ordered Ge0.25Si0.75O2 in C2 by optB88-vdW -> electron effective mass 0.69 mₑ
sodium metasilicate in Cmc21 by DFT (PBE) -> atomic volume 13 Å^3/atom; vs experimental value: volume 12.58 Å³/atom (diffraction)
ordered AlSe0.5S0.5 in Pmn21, under uniaxial strain of -0.5% in the [001] direction by HSE06@PBE -> theoretical smallest valence-to-conduction band gap at the same k-point 2.434 eV
GaAlAs2 in P3m1, +3% biaxial strain in the (0001) plane by HSE06@PBE -> theoretical smallest valence-to-conduction band gap at the same k-point 1.023 eV